DFT results

Calculations on La2Sn2O7 (Fd-3m) with r²SCAN yield a calculated EP at the smallest direct gap of 0.00 eV. Calculations on Ta2Pt3S8 (Pbam) with HSE yield a calculated minimum direct energy gap of 1.31 eV. With r²SCAN, we obtain for Ba2GeS4 (Pnma) a shear elastic modulus of 12 GPa and a modulus of elasticity in tension of 32 GPa. With r²SCAN, we obtain for CdTi3N2 (P63/mmc) a magnetization M of 0.00 μB/atom. Calculations on Ac2Ca3Si4 (P21/c) with r²SCAN yield a λ (r2SCAN, 0.05 holes/atom) of 0.36, a logarithmic average frequency of the Eliashberg function α²F(ω) from r2SCAN with 0.05 doped holes per atom of 16.0 meV, a r2SCAN-based critical temperature for superconductivity in anisotropic theory under p-type doping of 0.05 holes per atom of 0.4 K and a superconducting Tc at 0.05 holes/atom (r2SCAN) of 0.3 K. With r²SCAN, we obtain for Ti5Si3N (P63/mcm) a mass density of 4.59 g/cc, a ΔE vs. competing phases of -23 meV atom⁻¹, a cohesive energy Ec of 5.79 eV per atom and a total density of states (TDOS) at EF of 0.43 per eV per atom. With Boltzmann equation in r²SCAN, we obtain for Cu2GaAlS4 (I-4) a coherence fraction κC/(κP + κC) at 300 K from r2SCAN BTE calculations of 1.43 %, a κph anisotropy (most conductive over least conductive direction) at T = 300 K in r2SCAN of 1.05, a lattice thermal conductivity along the least conductive direction at 300 K (r2SCAN) of 7.97 W/m-K, a mean fractional phonon linewidth ⟨Γ/ω⟩ at T = 300 K from r²SCAN of 2.7 % and a κl,avg (300 K, phonon BTE, r2SCAN) of 8.22 W/m-K. With HSE, we obtain for grossite Al4CaO7 a calculated minimum direct energy gap of 5.83 eV. With HSE, we obtain for VAcO4 (P21/c) a calculated minimum direct energy gap of 5.39 eV. Calculations on Zn2CuF5 (Cmcm) with r²SCAN yield a mass density of 4.95 g/cc, a ΔE vs. competing phases of 163 meV atom⁻¹ and a cohesive energy Ec of 3.53 eV per atom. Calculations on MgY2S3 (P-3m1) with r²SCAN yield a minimum principal-axis plasma energy ħω_p,min of 1.10 eV, an intermediate-to-maximum principal plasma frequency ratio of 1, a flat-surface solar absorptance of 47 %, a visible light transmission (VLT) at 10 nm film thickness of 39 %, a quasi-static Q_LSPR (−ε1/ε2) at 633 nm of 0.00 and a spectral reflectance at 633 nm of 45 %. Calculations on a Heusler AlNbCo2(111) slab with r²SCAN yield an E_vac − EF of 4.55 eV. With Eliashberg theory (on r²SCAN's linear response, with PBEsol's spin-orbit correction), we obtain for PdTe5 (P2/m) a clean-limit coherence length (r2SCAN, with any SOC correction) of 419 nm, a r2SCAN λ⟨ω²⟩ with spin-orbit correction where applied of 62 meV² and an Allen-Dynes logarithmic average frequency ωln (r2SCAN, any SOC correction included) of 8.1 meV. Experiment gives ZrCaO3 (Pnma) a volume of 12.87 Å³/atom (diffraction). Calculations on orthorhombic perovskite ZrCaO3 with r²SCAN+rVV10 yield an average volume per atom of 12.8 Å^3/atom. Calculations on TlNaS2 (Pna21) with r²SCANh yield a ΔEf of -0.71 eV per atom. Calculations on Ga8Co3Y3 (Immm) with r²SCAN yield a magnetization M of 0.00 μB/atom. With strained cells' stresses (r²SCAN), we obtain for MgLi2GeO4 (Pmn21) a longitudinal modulus M passed to AMSET of 154 GPa. Calculations on Heusler SnHfCo2 (Fm-3m) with r²SCAN yield a shear elastic modulus of 93 GPa and a modulus of elasticity in tension of 236 GPa. With HSEsol, we obtain for In3CdAsTe4 (P1) a calculated energy band gap of 1.33 eV. Calculations on the (100) surface of Ti3Sn (Pm-3m) with r²SCAN+rVV10 yield a surface formation energy of 1.85 J/m2. Calculations on ZrHfPb2O6 (R3) with HSE yield a calculated energy band gap of 4.08 eV. Calculations on ZnTlAsO4 (P21) with r²SCAN with the gap of HSE06, with independent particles yield a 365 nm k value of the film of 0.00 and a film refractive index at 365 nm of 2.02. With r²SCAN, we obtain for Ta3Ti5Ba3LiO21 (Cmc21) a K0 of 155 GPa. Calculations on Ta2Cu2O7 (P-1) with r²SCAN+U yield a K0 of 84 GPa. With r²SCAN, we obtain for NiNb4Ge (I422) (spin-orbit: if heavy) a lowest principal value of ρe-ph at 300 K from r2SCAN with any correction for spin-orbit interaction of 76.43 μΩ-cm, a maximum-to-minimum directional resistivity ratio from r2SCAN with any spin-orbit coupling correction of 1.32, a phonon contribution to the resistivity at 77 K from Ziman's formula with the r2SCAN functional and any spin-orbit coupling (SOC) correction of 13.78 μΩ-cm, a temperature coefficient of the phonon-limited resistivity at 300 K (r2SCAN, with any spin-orbit correction) of 0.363 % per K, a r2SCAN Drude scattering time τ of electrons at 300 K, including any SOC correction of 8.2 fs and a r2SCAN plasma energy including any spin-orbit correction of 2.56 eV. With r²SCAN+rVV10, we obtain for Sn3Ti10Sb3 (P-62m) an average volume per atom of 18.7 Å^3/atom. As measured, Sb2Se3 (Pnma) has a volume of 27.09 Å³/atom (diffraction). With HSE06+D3, we obtain for Sb2Se3 (R-3m) an average volume per atom of 25.4 Å^3/atom. With r²SCAN, we obtain for InGeSe (R-3m) a ΔEf of -0.45 eV per atom. With HSE, we obtain for ZnLi6O4 (P42/nmc) a calculated energy band gap of 5.50 eV. With r²SCAN, we obtain for AlNi2Ca (P63/mmc) a percentage of the positive CTE contribution offset by negative-Grüneisen modes at 300 K (r2SCAN) of 1 % and an αV/3 at 300 K (r2SCAN, full QHA) of 12.0 ×10⁻⁶ K⁻¹. Calculations on orthorhombic Cu3AsS4 with r²SCAN yield an ε_elec from r2SCAN of 14.48. Calculations on NiSc2As (P21/m) (gap: HSE06, wavelength: 193, period: 100, width: 30, height: 150) with Meep, on PBEsol yield a wire-grid extinction ratio (ER) at λ = 193 nm of 19.8 dB and a transmission of the wire grid at 193 nm of 28 %.